First-principles data

xenotime-type scandium arsenate by HSE06 => phonon thermal conductivity in the direction of highest conductivity at 300 K from HSE06 Boltzmann transport calculations 9.93 W/(m K)
MgZrF6 (magnesium hexafluorozirconate) (space group P312, #149) by HSE06 => computed energy gap 8.84 eV
Mg2Ge3O8 (space group P63mc) by r²SCAN => bulk modulus K 163 GPa
AlGaCu2Te4 (space group I-4, #82), temperature: 600, bands: hse06, carriers: electrons, doping: 19 by r2SCAN's bands fitted to HSE06's (with spin-orbit coupling) => HSE06+SOC band gap of the bands used 1.39 eV
V15TiO24 (space group P1, #1) by r2SCAN+U => bulk modulus K 218 GPa
GaZn2CuTe4 (space group I-42m, #121) by a photodiode's simulation (drift-diffusion, with HSE06's gap and carriers and r2SCAN's spectrum) => bandwidth-efficiency product 0.00 GHz, QE (λ = 980 nm) 0.00 %
AlGeTe3 (space group P-31m, #162) by r2SCAN with independent particles and HSE06's gap => difference in optical absorption threshold between polarizations 0.02 eV, electronic contribution to the relative permittivity at the independent-particle level 11.56, photovoltaic efficiency limit for an absorber thickness of 500 nm 22.8 %, absorption coefficient at 589 nm 8.64 per μm
PbZrO3 (space group Amm2) by G0W0 with spin-orbit coupling => computed energy gap 3.71 eV
MgAl2S4 (magnesium thioaluminate) (space group R-3m, #166) by r2SCAN+rVV10 => average volume per atom 20.5 Å^3/atom; vs observed: MgAl2S4 (Pnma): volume 19.10 Å³/atom (diffraction)
Sb2AsSe2 (space group C2/m, #12) by r2SCAN+rVV10 => average volume per atom 26.6 Å^3/atom
CaFe3Ti4O12 (space group Im-3) by r2SCAN+U => modulus of elasticity in shear 113 GPa, E-modulus 288 GPa
ZnZr3N (space group Cmcm, #63) by r2SCAN, intrinsic part, bands filled at 300 K => SHC for spin along the spin-current direction (r2SCAN) 1 ħ/e S/cm, spin Hall conductivity σ_SH from the r2SCAN meta-GGA -21 ħ/e S/cm
GaNi6As (space group P4/mmm, #123), (112) surface by r²SCAN => specific surface energy 1.71 J/m2
Zr4BN2 (space group Cmcm, #63) by r²SCAN => bulk modulus K 199 GPa
AlZnPS (space group R3m, #160) by HSEsol => net spin moment 0.00 μB/atom
BiAsO4 (space group I41/a) by HSE06 => average volume per atom 12.6 Å^3/atom; vs observed: volume 12.58 Å³/atom (diffraction)
ZnInGaO4 (indium gallium zinc oxide) (space group P21/m, #11) by HSE06 => net spin moment 0.00 μB/atom
MnNi6As (space group P4/mmm), (100) surface by r2SCAN+rVV10 => specific surface energy 2.11 J/m2
thortveitite (scandium disilicate) by HSE06 => computed energy gap 6.42 eV
Na2GeO3 (space group Cmc21) by AMSET without the carriers' screening of phonons (r2SCAN's bands fitted to HSE06's, with spin-orbit coupling) => μ_n at 900 K from AMSET 6 cm²/(V s), AMSET-calculated power factor (PF) at 900 K, maximised over electron concentration 2.0 μW/(cm K²), n-type Seebeck coefficient S (10¹⁹ cm⁻³, 900 K, AMSET) -324 μV K⁻¹, zT_max (n-type, 900 K, assumed κ_lat) 0.15, AMSET-calculated n-type mobility at 900 K along the axis with the second-highest mobility 6 cm²/(V s), intrinsic electron–polar-phonon scattering rate at 900 K 582.2 per ps
V3Si2O8 (space group Cmce, #64) by r²SCAN => net spin moment 0.00 μB/atom
CaAg2C2O6 (space group R-3, #148) by the Bethe-Salpeter equation for an X-ray absorption spectrum (on r2SCAN's bands) => BSE absorption cross-section at the first C K-edge peak 8.10 Mb
V5Li7O12 (space group C2/m, #12) by r2SCAN+U => density ρ 3.92 g/cm³, decomposition energy (negative if stable) 17 meV per atom
As4Se5 (space group P21, #4) by r2SCAN+rVV10 => net spin moment 0.00 μB/atom